How well do first-principles methods describe trigonal YOF?

Formation energy: calculated: DFT-PBE -3.887 eV/atom; r2SCANh -4.245 eV/atom; r2SCAN+D4 -4.254 eV/atom; HSE06+D3 -4.136 eV/atom; r2SCAN+rVV10 -4.266 eV/atom; DFT-PBEsol -3.977 eV/atom; DFT (r2SCAN) -4.209 eV/atom; hybrid DFT (HSE06) -4.049 eV/atom | lab: -1235 kJ/mol, or -4.266 eV/atom (formation enthalpy, powder, 298 K, oxide melt drop solution calorimetry)
Density: calculated: r2SCAN+rVV10 5.28 g/cm³; DFT-PBE 5.11 g/cm³; HSE06+D3 5.36 g/cm³; hybrid DFT (HSE06) 5.24 g/cm³; DFT (r2SCAN) 5.23 g/cm³; DFT-PBEsol 5.322 g/cm³; r2SCAN+D4 5.26 g/cm³; r2SCANh 5.26 g/cm³; rVV10 5.105 g/cm³ | lab: 5.23 g/cm³ (rhombohedral, powder, X-ray density, X-ray diffraction)
Lattice constant c: calculated: rVV10 19.05 Å; DFT (r2SCAN) 18.9 Å; DFT-PBEsol 18.81 Å | lab: 18.966 Å (β, rhombohedral)
Band gap: calculated: DD-r2SCANH with spin-orbit coupling 8.24 eV; GW (G0W0@r2SCAN) 7.62 eV; revPBE 5.13 eV; hybrid DFT (HSE06) 6.64 eV; DFT-PBE 5.03 eV; HSE06+D3(BJ) 6.60 eV; GW (G0W0@PBE) 7.16 eV; MS2 5.34 eV; HSE06@PBE 6.84 eV; rVV10 4.86 eV; GW (G0W0@PBEsol) 7.22 eV; LAK 5.65 eV; DFT (r2SCAN) 5.49 eV; DD-RSH-CAM with spin-orbit coupling 8.53 eV | lab: 7.2 eV (powder)
Lattice constant a: calculated: DFT (r2SCAN) 3.797 Å; DFT-PBEsol 3.773 Å; rVV10 3.828 Å | lab: 3.826 Å (rhombohedral, hexagonal axes); 3.797 Å (rhombohedral, hexagonal axes, stoichiometric); 3.82 Å; 3.798 Å (powder X-ray diffraction)
Volume: calculated: DFT-PBEsol 12.89 Å³/atom; r2SCAN+D3(BJ) 13.01 Å³/atom; rVV10 13.43 Å³/atom; PET-OMat-S (machine-learned potential) 13.37 Å³/atom; DFT-PBE 13.41 Å³/atom; SevenNet-0 (machine-learned potential) 13.53 Å³/atom; DFT (r2SCAN) 13.11 Å³/atom; PET-MAD-S 1.6 (machine-learned potential) 13.17 Å³/atom; r2SCANh 13.04 Å³/atom; r2SCAN+rVV10 12.99 Å³/atom; PET-OMat-S+D3(BJ) (machine-learned potential) 13.13 Å³/atom; DFT (LDA) 12.31 Å³/atom; hybrid DFT (HSE06) 13.09 Å³/atom; HSE06+D3 12.8 Å³/atom | lab: 13.10 Å³/atom (diffraction)